Simulation summary

rhombohedral sodium gallium indium chloride NaGaIn2Cl6 [No. 148] by r²SCAN → cell volume per atom 26.0 Å³ per atom
orthorhombic scandium lutetium tantalum oxide ScLu2TaO7 [No. 63] by HSE → E_f -3.42 eV atom⁻¹
orthorhombic ZrNb2CN2 [No. 44] by GGA-PBEsol (remark: without LO-TO splitting) → highest Γ-point phonon frequency 651 cm^-1
hexagonal Mn-Pd compound MnPd5 [No. 189], +2.25% [1-100]/[11-20] shear strain by GGA-PBEsol (remark: not the ground state) → D(E) averaged from about 0.2 eV below to about 0.2 eV above EF 1.313 states/eV per atom, electron spin polarization in an energy window around EF 19.96 %, maximum local spin moment 3.947 μB, strain energy per atom 1.038 meV atom⁻¹, shear stress τ 1.064 GPa
Ba3VSe5 [I4/mcm] by M06-2X → maximum local spin moment 1.220 μB
tetragonal B2GaAl2N5 [No. 119] by r²SCAN → E_f -0.99 eV atom⁻¹
tetragonal Hf2GeSb3 [No. 115] by PET-OMat-S (machine-learned potential) → compression modulus 92 GPa
tetragonal nickel silicide NiSi [No. 129] by GGA-PBEsol (remark: without LO-TO splitting) → highest Γ-point phonon frequency 416 cm^-1; vs experiment: NiSi (Pnma): highest zone-centre phonon 398 cm⁻¹ (film, Raman scattering at room temperature)
monoclinic PbMgSnHgTe4 [No. 10] by r²SCAN → E_f -0.41 eV atom⁻¹
trigonal Pd-Ga compound Pd2Ga3 [No. 164] by PET-OMat-S (machine-learned potential) → lowest ω_opt(Γ) (< 0 if imaginary) 75.84 cm^-1
rhombohedral magnesium lanthanum iron selenide MgLa2FeSe6 [No. 148] by r²SCAN (remark: doubtful) → lowest ω_opt(Γ) (< 0 if imaginary) 42.17 cm^-1
Ni3Sn [P63/mmc] by DFT-LDA → cell volume per atom 12.1 Å³ per atom; vs experiment: volume 12.89 Å³/atom (diffraction)
TaWMo4 [P-3m1] by optB88-vdW → E_f -0.07 eV atom⁻¹
rhombohedral palladium lead chloride PdPbCl6 [No. 166] by GGA-PBEsol → lowest ω_opt(Γ) (< 0 if imaginary) -46.40 cm^-1
orthorhombic B3N2P [No. 44], +3.6% equibiaxial strain in (100) by r2SCANh → computed energy gap 1.07 eV
monoclinic strontium thorium bromide SrThBr6 [No. 12], fixed CaThBr6 cell by DD-RSH-CAM → computed energy gap 6.25 eV
orthorhombic Rb-Hg-Bi compound Rb2HgBi [No. 63] by MACE-MPA-0 (machine-learned potential) (remark: doubtful: it relaxed to a cell whose proportions differ from the given one's by over 8%; without LO-TO splitting) → highest Γ-point phonon frequency 103 cm^-1
C14 Laves phase Na2K by GGA-PBEsol → compression modulus 6 GPa
cubic Mg-La-Y compound Mg4LaY [No. 216], -1.5% equibiaxial strain in (110) by PET-MAD-S 1.6 (machine-learned potential) (remark: without LO-TO splitting) → highest Γ-point phonon frequency 328 cm^-1
cubic Zr-Ru-In compound ZrRu2In [No. 225] by r²SCAN → cell volume per atom 16.8 Å³ per atom
monoclinic Al2BiPTe4 [No. 10] by r²SCAN → D(E) averaged from about 0.2 eV below to about 0.2 eV above EF 0.415 states/eV per atom
rhombohedral NaZr2SbTe2 [No. 166] by DFT-LDA → computed energy gap 0.00 eV
trigonal Al-Co compound Al3Co2 [No. 164] by AM05 → lowest ω_opt(Γ) (< 0 if imaginary) 203.3 cm^-1
tetragonal Al3PAs2 [No. 119] by r²SCAN → cell volume per atom 22.0 Å³ per atom
K2AlInO4 [P2/m] by r²SCAN → cell volume per atom 12.9 Å³ per atom
monoclinic CsRbThPbS4 [No. 10] by GGA-PBEsol → isotropic aggregate VP 3.577 km s⁻¹, isotropic aggregate VS 2.001 km s⁻¹, θD^el 213.1 K
CaCuTeF [P4/nmm], -0.75% biaxial strain in the (001) plane by GW (G0W0 from HSE06) → computed lowest direct band-gap energy E_dir 2.911 eV
Cd3HgS2Se2 [R3m] by r²SCAN (remark: without LO-TO splitting) → highest Γ-point phonon frequency 284 cm^-1
monoclinic Ta2WCN2 [No. 6] by PET-OMAD-S (machine-learned potential) → isotropic shear modulus μ (Hill approximation) 167.2 GPa, modulus of elasticity (Hill average) 424.8 GPa, VRH Poisson's ratio 0.271, isotropic aggregate VP 6.062 km s⁻¹, isotropic aggregate VS 3.399 km s⁻¹, θD^el 503.3 K
orthorhombic niobium vanadium tungsten silicide NbVWSi6 [No. 42] by r2SCAN-L (remark: doubtful: it includes the strain energy of another functional's geometry) → E_f -0.26 eV atom⁻¹
tetragonal AlPS4 [No. 82] by GGA-PBEsol → compression modulus 25 GPa
tetragonal Pd-Cu-Al compound PdCuAl2 [No. 123] by WC → computed energy gap 0.00 eV